DFT results

With r²SCAN+rVV10, we obtain for Li2CdGeO4 (Pmn21, orthorhombic) a volume of 11.4 Å³/atom. Experiment gives it a volume of 11.65 Å³/atom (diffraction).
Calculations on CsTbCdTe3 (Cmcm, orthorhombic) with HSE06+D3 yield a theoretical density of 6.24 g cm⁻³ and a decomposition energy ΔE_d (compound minus competing phases) of -21 meV/atom. In the lab, it shows a density of 5.883 g/cm³ (orthorhombic, X-ray density).
Calculations on AgScP2Se6 (P-31c, trigonal) with r²SCAN+D4 yield a modulus of rigidity (G) of 15 GPa and a Young's modulus E of 37 GPa.
With HSE06, we obtain for Cu2InAlSeS3 (P1, triclinic) a valence-band N_v*K* at the HSE06 level of 2.0, a smallest principal hole effective mass (HSE06) of 0.46 m_e, a HSE06 hole effective mass along the heaviest direction of 2.27 m_e, a smallest HSE06-calculated vertical energy distance from the hole band to the next band near the VB edge of 0.02 eV, an assured valence-band Fermi surface complexity factor N_v*K* from HSE06 of 2.0 and an assured HSE06 hole DOS effective mass of 1.42 m_e.
With r²SCAN+rVV10, we obtain for the (110) surface of LaBiO4 (P21/c) a γ_surf of 0.86 J/m².
Calculations on AgCrZrS4 (Imma, orthorhombic) with r²SCANh yield a magnetic moment of 0.00 μB/atom.
Calculations on Na4TaN3 (Ibca, orthorhombic) with r²SCAN yield a volume of 14.7 Å³/atom.
Calculations on Zr4BN3 (Cmcm) with r²SCAN+rVV10 yield a magnetic moment of 0.00 μB/atom.
Calculations on PdAg6 (R-3m, rhombohedral) with r²SCAN yield an E_form of -0.01 eV/atom.
With r²SCAN+rVV10, we obtain for K2Dy4Cu4S9 (C2/m, monoclinic) (remark: 4f moments left out) a magnetic moment of 0.00 μB/atom.
Calculations on the (10-1) surface of CuMn2O5 (C2/c) with r²SCAN+U+rVV10 yield a valence band maximum below the vacuum level of 6.84 eV.
With DD-RSH-CAM with spin-orbit coupling, we obtain for perovskite cadmium metastannate a calculated DD-RSH-CAM minimum direct gap minus fundamental gap of 0.00 eV.
With r²SCAN, we obtain for SmCu2Ga2 (P4/nmm, tetragonal) an E_form of -0.50 eV/atom.
Calculations on the (0001) In3S4 surface (R-3m, rhombohedral) with r²SCAN+rVV10 yield a work function of 5.31 eV.
With HSE06, we obtain for orthorhombic Ba2SiO4 (Pnma) a volume of 16.0 Å³/atom. Experiment gives Ba2SiO4 (Pnma) a volume of 15.84 Å³/atom (diffraction).
Calculations on SnGeO4 (Cmmm) (ion: Li, by: interstitial, directions: 1) with a learned potential (on structures that it relaxed and DFT didn't) yield a ML-potential diffusion barrier for interstitial lithium along the most favourable path of 0.10 eV.
With r²SCAN+rVV10, we obtain for the (010) face of stibioclaudetite (SbAsO3) (P21/c, monoclinic) a valence band maximum below the vacuum level of 6.06 eV.
Calculations on LaMgGeSi (I41/amd) with r²SCAN yield a compression modulus of 72 GPa.
Calculations on the (10-10) surface of Hf6NiBi2 (P-62m) (no spin) with r²SCAN yield a γ_surf of 1.41 J/m².
With r²SCAN, we obtain for Ti8C3N2 (C2/m, monoclinic) a volume of 12.0 Å³/atom.
With an optimally tuned hybrid (PBE-based, with a spin-orbit correction), we obtain for spinel zinc indate a calculated E_g^dir − E_g (optimally tuned hybrid) of 0.02 eV.
Calculations on CaAl2Se4 (Cccm) with HSE06 yield an E_form of -1.37 eV/atom.
With r²SCAN, we obtain for the (321) La12Ni6Ga surface (Im-3, cubic) (spin-restricted) a γ_surf of 0.87 J/m².
Calculations on CsAs2Te4 (P1, triclinic) with HSE06 yield a calculated electronic band gap of 1.18 eV.
With r²SCAN+rVV10, we obtain for the (110) surface of PrCuGe2 (Cmcm) a work function of 3.11 eV.
With r²SCAN, we obtain for the (11-20) TaGeSi surface (P3212, trigonal) a work function of 4.29 eV.
With r²SCAN, we obtain for Ti2AuBe2 (P4/mbm) a modulus of rigidity (G) of 105 GPa and a Young's modulus E of 256 GPa.
With PBEsol, we obtain for LaCo4B (P6/mmm, hexagonal) a volume of 12.4 Å³/atom.
With r²SCAN, we obtain for V2Rh5Si (P4/mmm, tetragonal) a modulus of rigidity (G) of 90 GPa and a Young's modulus E of 242 GPa.
Calculations on the (111) Th3ScN surface (Pm-3m, cubic) with r²SCAN yield a work function of 3.53 eV.
With HSE06, we obtain for Ba3TiO5 (I4/mcm, tetragonal) a calculated E_g (direct) of 4.17 eV and a calculated band gap with SOC of 4.14 eV.
Calculations on the (100) Cu2SiTe2Se surface (Imm2, orthorhombic) with r²SCAN+rVV10 yield a valence band maximum below the vacuum level of 4.84 eV.